Simulation summary

r2SCAN predicts that SrLi₂GeS₄ (space group I4̄2m) has a G-modulus of 26 GPa and a Young's modulus E of 64 GPa.
r2SCAN predicts that diopside (calcium magnesium metasilicate) (space group C2/c) has a crystallographic density D_x of 3.28 g/cm³, a ΔE vs. competing phases of -16 meV per atom and a cohesive energy of the solid of 6.20 eV/atom. Measurements on it find a density of 3.29 g/cm³ (diopside, typical natural mineral).
HSE06 gives ordered Ge₀.₁Si₀.₉ (space group Pbam) (no spin) a heat of formation of 0.0 eV/atom.
r2SCAN gives a (021) slab of CsGa₄O₄H₃F₈ (space group Pm) a surface energy per unit area of 0.6 J m⁻².
r2SCAN gives KLaF₄ (potassium lanthanum fluoride) (space group Pnma) a magnetic moment per atom of 0.0 μB/atom.
HSE06 predicts that HgAg₂GeSeS₃ (space group Cm) has a magnetic moment per atom of 0.0 μB/atom.
r2SCAN predicts that the (001) surface of Ba2PdPt (space group P21/m) has a surface energy per unit area of 0.4 J m⁻².
HSE06+D3 predicts that tolbachite (copper(II) chloride) has a max. atomic moment of 0.65 μB, a μ_0M_s of 0.00 T and an energy of the lowest non-ferromagnetic order relative to the ferromagnetic state of -3 meV per magnetic atom. Measurements on it find an ordered moment of 0.5 μB (for Cu, at 2 K, by neutron diffraction, on a powder).
r2SCAN predicts that TaHfBaCsO₆ (space group Cmcm) has a calculated band-gap energy of 2.4 eV.
r2SCAN predicts that Y3Pd12Bi (space group P4/mmm) has a heat of formation of -0.7 eV/atom.
r2SCAN predicts that RaBaTi2Si3O12 (space group P213) has a heat of formation of -3.2 eV/atom.
r2SCAN predicts that the Zr-Ni-Sn compound Zr₆Ni₇Sn₆ (space group C222) (elements: metals) (remark: another defect is cheaper) has a lowest formation energy of an A_B + B_A antisite defect pair of 3.51 eV.
r2SCAN gives BiCuS (bismuth copper sulfide) (space group P1) a cell volume per atom of 24 Å^3/atom.
r2SCAN predicts that BeNa₂SiSe₄ (space group C2) has a calculated band-gap energy of 3.3 eV.
r2SCAN, against HSE06's band edges gives interstitial H in CdRh2S4 (space group Fd-3m) a donor level below the CBM of 0.67 eV, an acceptor energy level E_A measured from the top of the valence band of 1.63 eV and a trap depth of the deepest defect level, relative to the nearest band edge of 0.67 eV.
r2SCAN predicts that NaCa5GeAsO2 (space group Pmma) has a calculated band-gap energy of 0.4 eV.